First-principles data

At the N12 level, Ba2SrCaTe4 (space group P2/m, #10) shows a polycrystalline transverse sound velocity of 1.941 km/s and a Debye temperature from elastic constants of 190.7 K.
At the r2SCAN+D3(BJ) level, ZrSnS2Se2 (space group P3m1, #156) ((0001) in-plane biaxial strain of -1.2%) shows a V/N of 24 Å^3/atom.
According to r2SCAN+D3(BJ), AgC4N3 (space group Ima2, #46) has a formation enthalpy of 0.4 eV per atom.
According to r2SCAN, Pt2Ge3 (space group P-3m1, #164) has a V/N of 18 Å^3/atom.
According to r2SCAN, PdCu2Cd2 (space group R-3m, #166) has a V/N of 16 Å^3/atom.
At the SOGGA level, InSbS2 (space group C2/m, #12) (remark: without LO-TO splitting) shows a maximum zone-center phonon frequency (no LO-TO splitting) of 324 cm-1.
At the PBEsol level, Ta4IrCu3 (space group Pmmm, #47) ([010] axis strained uniaxially by +1.5%) shows a V/N of 15 Å^3/atom.
According to PBEsol, Li2ThAs2 (space group P-3m1, #164) (remark: doubtful) has an average high-frequency dielectric constant of 11.91 and a static refractive index n(0) averaged over directions of 3.452.
According to PBEsol, SrP (space group Fm-3m, #225) has a calculated energy band gap of 0.0 eV.
At the r2SCAN level, PbSnO3 (space group I4/mcm, #140) ((001) in-plane biaxial strain of -0.75%) shows a calculated energy band gap of 2.3 eV. As measured, unstrained PbSnO3 (Fd-3m) has a band gap of 2.8 eV (powder, UV-vis diffuse reflectance).
At the r2SCAN level, Ca2PdCuP2 (space group P-6m2, #187) (+2% biaxial strain in (0001), no Poisson relaxation) shows a ⟨d_NN⟩ of 2.627 angstrom, a distance from phosphorus to the closest atom in its first coordination shell of 2.376 angstrom and a longest P bond length in the first coordination shell of 2.376 angstrom.
According to HSE06, Na2Ta2Se3S (space group P3m1, #156) ((0001) in-plane biaxial strain of +2%) has a V/N of 20 Å^3/atom.
At the CHGNet 0.3.0+D3(BJ) (machine-learned potential) level, SeO2 (space group Pmc21, #26) ((010) in-plane biaxial strain of +1%) (remark: doubtful: it relaxed to a cell whose proportions differ from the given one's by over 8%) shows a V/N of 14 Å^3/atom. In experiments on unstrained SeO2 (P42/mbc), the volume is 14.58 Å³/atom (139 K, diffraction).
At the PBEsol level, MgGa2GeO6 (space group R3) (on the lattice of MgGa2SnO6) shows a calculated direct gap E_g,dir of 2.477 eV.
At the vdW-DF2 level, VBr2I (space group Ama2, #40) (ferromagnetic alignment) shows a highest spin magnetic moment among all atomic sites of 1.921 μ_B.
At the LDA level, W2Ru7Ni (space group P3m1) shows a mean density of states in a window of roughly ±0.2 eV centred on E_F of 0.904 states/eV per atom.